Simulation summary

* CdSnAsSb(010) slab (space group No. 9), film 9.0 angstroms in thickness: DFT-HSE06 ionization potential (IP) 5.14 eV
* ordered InAs0.4Sb0.6(010) slab (space group No. 8), film 9.0 angstroms in thickness: DFT-r2SCAN ionization potential (IP) 4.92 eV
* ZrS2 (space group Fd-3m), (001) surface, 7.7 Å film: DFT-r2SCAN ionization potential (IP) 6.00 eV; vs experiment: ZrS2 (P-3m1): ionisation energy = 6.9 eV (single crystal, (001) face, photoemission threshold)
* lutetium sesquitelluride(010) slab (space group No. 70), film 11.9 angstroms in thickness: DFT-r2SCAN ionization potential (IP) 5.25 eV